delafossite EuCuO2(11-20) surface, thickness t = 3.7 Å | DFT (PBE) | magnetic moment 1.50 μB/atom
Ru3HgC (space group R-3m) | DFT (PBEsol) | magnetic moment 0.00 μB/atom
MnFe2Ni3 (space group Pmmm) | DFT (r2SCAN) | magnetic moment 1.80 μB/atom
RbMnTe2(100) surface (space group I-4m2), thickness t = 4.3 Å | AM05 | magnetic moment 1.00 μB/atom
hexagonal FeTe (space group P63/mmc), (11-20) surface, 4.0 Å film | DFT (PBEsol) | magnetic moment 0.73 μB/atom
FeCoNi, (010) film, about 9 Å thick (on the ordered crystal's own axes), with Ru for the outermost Fe | DFT (PBEsol) | magnetic moment 1.31 μB/atom
CuCrTe2 (space group P-4m2), two-dimensional crystal, 1 ML | rev-vdW-DF2 | magnetic moment 0.75 μB/atom
FePtNi2(110) surface (space group Pmmm), thickness t = 8.4 Å | LDA (VWN) | magnetic moment 1.11 μB/atom
Cr3S4-type tricobalt tetraselenide(001) surface, thickness t = 10.6 Å | DFT (LDA) | magnetic moment 0.00 μB/atom
Ag2Cr3Se4S2Te (space group P3) | WC | magnetic moment 0.16 μB/atom
CoPdNi(11-20) surface (space group P3m1), thickness t = 5.2 Å | DFT (PBEsol) | magnetic moment 0.97 μB/atom
RhCo (space group R-3m) | DFT (PBE) | magnetic moment 1.06 μB/atom
Mn2SiGe(100) surface (space group P2_1), thickness t = 13.7 Å | DFT (LDA) | magnetic moment 0.65 μB/atom
RuCo4(001) surface (space group C2/m), thickness t = 10.5 Å | DFT (PBEsol) (remark: doubtful) | magnetic moment 1.18 μB/atom
CoPd (space group C2/m), (001) surface, 13.1 Å film | BLYP | magnetic moment 1.11 μB/atom
KFe2As2 (space group I4/mmm) | AM05 | magnetic moment 0.29 μB/atom
beta-cobalt | WC | magnetic moment 1.59 μB/atom [measured: saturation moment per atom 1.7 μB (close-packed cubic)]
LaCo3NiZn (space group P-6m2) | SCAN | magnetic moment 0.67 μB/atom
DyNbO4 (space group P2/c) | hybrid DFT (HSE06) | magnetic moment 0.83 μB/atom
full-Heusler Ni2MnSn | DFT (PBEsol) | magnetic moment 1.00 μB/atom [measured: saturation moment per atom 1.05 μB (L21, spontaneous magnetisation at 4.2 or 5 K)]
Ni2Ga2S4Br3Cl, two-dimensional crystal | hybrid DFT (HSE06) (remark: doubtful: a missing or small moment may come from starting with too little spin, or none) | magnetic moment 0.00 μB/atom
MnFe3B2 (space group Fmm2) | DFT (LDA) | magnetic moment 0.53 μB/atom
tetrataenite (FeNi) | DFT (PBEsol) | magnetic moment 1.57 μB/atom [measured: FeNi (alloy, Fm-3m): saturation moment per atom 1.64 μB (magnetic induction)]
CoAl2, (001) slab, roughly 8 Å in thickness, outermost Al sites occupied by Ti | DFT (r2SCAN) | magnetic moment 0.67 μB/atom
VSnS2Se2 (space group C2/m), two-dimensional crystal, number of layers: 2 | vdW-DF2 | magnetic moment 0.15 μB/atom
FePdNi2 (space group I4/mmm) | DFT (PBEsol) | magnetic moment 1.09 μB/atom
CsCl-type MnPd | DFT (PBEsol) (remark: not the ground state) | magnetic moment 2.19 μB/atom
Nb2VMoO6 (space group R3) | DFT (PBEsol) | magnetic moment 0.23 μB/atom
ZrCoNiSi2(100) surface (space group I-4m2), thickness t = 7.4 Å | DFT (LDA) | magnetic moment 0.00 μB/atom
Ni2Cu(11-20) surface (space group P-3m1), thickness t = 5.0 Å | DFT (LDA) | magnetic moment 0.38 μB/atom
vanadium monoselenide(11-20) surface (space group P6_3/mmc), thickness t = 3.6 Å | DFT (PBE) (remark: not the ground state) | magnetic moment 1.31 μB/atom
La3Ti2AlO9 (space group P-3m1) | DFT (PBE) | magnetic moment 0.06 μB/atom